DFT results

* iridium cobalt nickel silicide (IrCo$_2$Ni$_3$Si$_6$) in Pmm2: r²SCAN+rVV10 DOS within ~0.4 eV of E$_F$ 0.266 states/eV per atom, spin polarisation in the vicinity of the Fermi level -21.75 %, highest spin moment of any atom 0.630 μ_B
* Zr4AlN3 in P63/mmc, neutral N vacancy (site 1 of 2), 48-atom cell: DFT (PBEsol) DOS within ~0.4 eV of E$_F$ 0.302 states/eV per atom
* LaAuS2 in Pbcm, neutral S interstitial, 32-atom cell: r²SCAN+D3(BJ)-ATM calculated max. energy gap near E$_F$ 1.468 eV, calculated HOMO-LUMO gap 1.468 eV
* molybdenum manganese boride (MoMn$_2$B$_4$) in Immm: BEEF-vdW DOS within ~0.2 eV of E$_F$ 0.330 states/eV per atom, spin polarisation in the vicinity of the Fermi level -39.74 %, highest spin moment of any atom 1.798 μ_B
* Tl$_3$SeF in P2$_1$/m: PET-MAD-S 1.6 (machine-learned potential) (remark: without LO-TO splitting) highest phonon wavenumber at q = 0 (without LO–TO splitting) 237 1/cm
* cadmium mercury selenide (Cd$_2$HgSe$_3$) in R3, substitutional Ga impurity at the Cd site (Ga$_{Cd}$) (site 2 of 2), substituted fraction x = 1/8: PET-OMat-S (machine-learned potential) energy of substitution 0.29 eV
* Li4Ca3Si2N6 in C2/m, C substituting for N (4-fold site), 1 in 12: r2SCAN meta-GGA net magnetic moment of the simulation cell (spin only) 1 μ_B, highest spin moment of any atom 0.392 μ_B
* PtSn2 in P21/c: PET-OMAD-S (machine-learned potential) volume 22.6 Å^3/atom; vs expt.: PtSn2 (Fm-3m): volume = 22.19 Å³/atom (diffraction)
* ordered In$_{0.25}$Ga$_{0.5}$Al$_{0.25}$P in P3m1: HSE06 hybrid DFT volume 21.7 Å^3/atom
* TaNb$_2$Si$_4$Ge$_2$ in P1: r2SCAN meta-GGA mean separation ⟨d⟩ between silicon and its 10 closest neighbors 2.723 angstrom
* KTlLiRhF$_6$ in F$\bar{4}$3m: vdW-DF-C09 incompressibility 56 GPa
* InSbS$_3$ in C2/m, ultrathin sheet, 1-layer-thick film: rVV10 E$_{vac}$ − E$_{VBM}$ 6.08 eV
* ordered AlP$_{0.5}$As$_{0.5}$ in C2: HSE06 hybrid DFT calculated max. energy gap near E$_F$ 2.078 eV, calculated HOMO-LUMO gap 2.078 eV
* Ru-Ir compound RuIr$_8$ in I4/mmm: DFT (PBEsol) incompressibility 385 GPa
* Ti2MnIr2NiAl2 in P-4m2, Au substituting for Ir (site 1 of 2), 1 in 8: r2SCAN meta-GGA DOS within ~0.4 eV of E$_F$ 0.365 states/eV per atom
* Nb2Co2In in P4/mbm, (100) surface, 14.0 Å film: HSE06 hybrid DFT calculated energy gap 0.00 eV
* Y$_4$Ge$_2$N in I4/mmm, (001) facet, film 7.5 angstroms in thickness: DFT (PBEsol) DOS within ~0.2 eV of E$_F$ 0.711 states/eV per atom
* WMoS2Te2, neutral W vacancy in a sheet, 36-atom cell, from the pure elements: PET-OMat-S (machine-learned potential) E$_f$ 3.39 eV
* hafnium niobium sulfide (Hf$_4$NbS$_{10}$) in C2/m, ultrathin sheet, 2-layer-thick film: rev-vdW-DF2 DOS within ~0.2 eV of E$_F$ 0.326 states/eV per atom
* barium strontium magnesium oxide (BaSr$_2$Mg$_3$O$_6$) in C2: rigid-ion Morse (force field) incompressibility 70 GPa
* Nb5Ru3 in P4/mmm, neutral Ru vacancy (site 1 of 2), 32-atom cell, Ru-rich: DFT (PBEsol) E$_f$ 2.47 eV
* CeCuOTe in P4/nmm: r2SCAN meta-GGA volume 19.9 Å^3/atom
* calcium copper arsenide (CaCu$_8$As$_4$) in I4/m, (101) facet, film 10.7 angstroms in thickness: optPBE-vdW WF 4.98 eV
* rubidium cadmium indium chloride (RbCdInCl$_6$) in P312: N12 calculated energy gap 3.73 eV
* In2Ge2O7 in Fd-3m, Rh substituting for In, 1 in 8: DFT (PBEsol) energy of substitution 3.93 eV
* K3ReC4N4O2 in P-1, neutral O vacancy, 28-atom cell: DFT (PBEsol) net magnetic moment of the simulation cell (spin only) 2 μ_B
* YbRh2 in Fd-3m, neutral Yb vacancy, 24-atom cell, Yb-rich: SevenNet-l3i5 (machine-learned potential) E$_f$ 3.24 eV
* V2Pt in I4/mmm, (101) surface, 12.9 Å film: r²SCAN+SOC WF 4.45 eV
* Nb-Ir-Rh compound Nb$_5$Ir$_4$Rh in P4/mmm, (101) facet, film 8.4 angstroms in thickness: optB88-vdW calculated energy gap 0.00 eV
* sodium tin fluoride (Na$_2$SnF$_6$) in P4$_2$/mnm, neutral native Na interstitial (Na$_{i}$), 36-atom supercell, referenced to the pure elements: SevenNet-0 (machine-learned potential) E$_f$ -1.95 eV
* Ag2CdSiS2Se2 in Fmm2: r2SCAN meta-GGA volume 23.9 Å^3/atom
* BaPo in Fm$\bar{3}$m: HSE06 hybrid DFT calculated min. direct gap 2.568 eV, direction-averaged hole mass m$_h$ (harmonic mean) 0.318 m₀